crystal & symmetry & system & functional & remark & result & lab value \\
\hline
HfTiVN$_3$ & P$\bar{3}$m1 & P$\bar{3}$m1 configuration, 0% heteroatomic pairs & WC & - & calculated band gap 0.0 eV & - \\
ordered HfSSe$_{0.5}$Te$_{0.5}$ & - & ultrathin sheet, -1.2% in-plane biaxial strain & PBEsol & doubtful & density of states within about 0.2 eV of the Fermi level 0.150 states/eV per atom & - \\
CoNiGe$_2$ & Pmc2$_1$ & keeping the PdNiGe$_2$ lattice & RPBE & - & calculated band gap 0.0 eV & - \\
barium zirconium sulfide & P6$_3$/mmc & keeping the BaZrSe$_3$ lattice & PBEsol & - & calculated smallest direct gap 0.147 eV & unstrained BaZrS3 (Pnma): band gap 1.78 eV (powder, diffuse reflectance) \\
cubic Laves phase LuAl$_2$ & Fd$\bar{3}$m & - & r2SCAN & - & lowest optical phonon at the zone centre (negative if imaginary) 126.3 cm⁻¹ & - \\
GeZr$_3$O$_8$ & Pmmm & - & MACE-MPA-0 (machine-learned potential) & - & energy of formation -2.9 eV per atom & - \\
Li3AuCl4 & I4/mmm & - & r2SCAN & - & density of states within about 0.2 eV of the Fermi level 0.076 states/eV per atom & - \\
MgPbSe$_2$ & R$\bar{3}$m & - & PBEsol & - & calculated smallest direct gap 0.819 eV & - \\
HfVS$_4$ & Pc & - & HSEsol & - & net moment 0.2 μB per atom & - \\
InGaAs2 & P3m1 & +1.6% biaxial strain in the (0001) plane, other dimensions held & GFN1-xTB (tight binding) & without LO-TO splitting & top optical phonon 243 cm⁻¹ & - \\
WSSe & - & ultrathin sheet & PBE0@PBE & doubtful & ionization potential 6.1 eV & - \\
PbAsO$_3$ & Fm$\bar{3}$m & under 4 GPa pressure & PBEsol & - & volume 12 Å³ per atom & - \\
BiScAl2O6 & I-42m & - & PBEsol & - & mean electron mass 0.31 electron masses & - \\
ordered Sn$_{0.25}$Si$_{0.25}$Ge$_{0.5}$ & P$\bar{4}$m2 & - & PBE & - & volume 26 Å³ per atom & - \\
GeSe2 & - & sheet & r2SCAN & doubtful: the gap is so narrow that the bands may be inverted & mean electron mass 0.26 electron masses & - \\
ordered LaGa$_{0.5}$Al$_{0.5}$O$_3$ & C2/m & - & PBE & - & calculated smallest direct gap 3.933 eV & - \\
lithium aluminum oxide & P4$_1$2$_1$2 & +1.6% equibiaxial strain in (001) & PET-MAD-S 1.6+D3(BJ) (machine-learned potential) & - & volume 10 Å³ per atom & unstrained LiAlO2 (P41212): volume 10.52 Å³/atom (diffraction) \\
MnCoFe$_6$ & Pmm2 & - & PBEsol & - & calculated band gap 0.0 eV & - \\
ordered Cd$_{0.25}$Hg$_{0.25}$Zn$_{0.5}$S & P3m1 & - & PBEsol & - & lattice constant a 3.939 Å; lattice constant c 13.09 Å; density 5.401 g/cm³; mean distance to the nearest neighbour 2.374 Å; shortest distance from Cd to its first shell of neighbours 2.484 Å; longest distance from Cd to its first shell of neighbours 2.507 Å & - \\
wurtzite ZnSe & P63mc & - & r2SCAN+D3(BJ) & - & calculated band gap 2.0 eV & band gap 2.8 eV (wurtzite) \\
Nb$_4$C$_3$N & Pm$\bar{3}$m & - & PBE & doubtful & density of states within about 0.2 eV of the Fermi level 0.368 states/eV per atom & - \\
fcc cobalt & - & - & PW91 & - & volume 11 Å³ per atom & volume 11.17 Å³/atom (diffraction) \\
Cu2O & Pn-3m & - & PBEsol & - & lowest optical phonon at the zone centre (negative if imaginary) 60.55 cm⁻¹ & - \\
La$_2$NiAl$_7$ & I4$_1$md & - & PBE & - & volume 20 Å³ per atom & - \\